crystal & space group & case & expt. & method & remark & result \\
\hline
Cs₅RbI₆ & P2/m & - & - & WC & - & G_VRH 9.20 GPa; Hill-averaged Young's modulus 22.76 GPa \\
Ga₄Se₃S & P3m1 & - & - & PET-OMAD-S+D3(BJ) (machine-learned potential) & - & enthalpy of formation -0.6 eV atom⁻¹ \\
CrFeB₈ & P2/m & - & - & PBEsol & - & shortest Cr–X distance (X in the first shell) 2.019 Å; d_max from Cr to its first coordination shell 2.233 Å \\
CoRu₃Ni₂Si₃ & I-4m2 & - & - & PBEsol & - & net magnetization 0.2 μ_B/atom \\
YSn₂ & Cmce & lattice parameters set to YPb₂ values & - & PBEsol & - & mean distance to the closest neighbouring atom 3.153 Å; mean distance between the Sn site and its first-shell neighbors 3.404 Å \\
Sc₂InGaO₆ & R3 & - & - & r²SCAN+D3(BJ) & - & lowest zone-center optical phonon frequency (negative if imaginary) 157.1 cm⁻¹; relative permittivity εr (electronic contribution, averaged over directions) 4.309; direction-averaged n(0) 2.076; signed birefringence (nε − nω) -0.054 \\
LiNaIn2Se4 & I-4 & - & - & PBE & - & directionally averaged hole effective mass (harmonic mean) 0.490 m_0 \\
PdAuSn₈ & C222 & - & - & WC & - & atomic volume 25 A^3/atom \\
FePtNi₃ & I4mm & +1% (001) biaxial strain & - & PBE & - & net magnetization 1.0 μ_B/atom \\
2H-MoTe₂ & P6₃/mmc & +1% [11-20] uniaxial strain & unstrained MoTe2 (P63/mmc): smallest direct gap 1.03 eV (room-temperature photoluminescence) & HSE06 & - & calculated min. direct gap 1.377 eV \\
Ag2GaAlO4 & C2/m & at 20 GPa & - & PBEsol & - & d_max from O to its first coordination shell 1.949 Å; relative volume change -9.964 % \\
wurtzite GaP & - & -0.8% [0001] uniaxial strain & - & PBEsol & - & average strain perpendicular to the loading direction 0.137 % \\
RuNiCo₃ & I4mm & lattice parameters set to RuNiAl₃ values & - & PBE & - & net magnetization 1.6 μ_B/atom \\
BaInBO₃F₂ & P-62c & - & - & SevenNet-0 (machine-learned potential) & - & enthalpy of formation -2.7 eV atom⁻¹ \\
Pb₂CuTeO₆ & Fm-3m & - & - & MACE-MPA-0 (machine-learned potential) & doubtful: it relaxed to a cell whose proportions differ from the given one's by over 8% & enthalpy of formation -1.1 eV atom⁻¹ \\
IrRhAl₆ & P-6m2 & - & - & vdW-DF-cx & doubtful: it includes the strain energy of another functional's geometry & enthalpy of formation -0.5 eV atom⁻¹ \\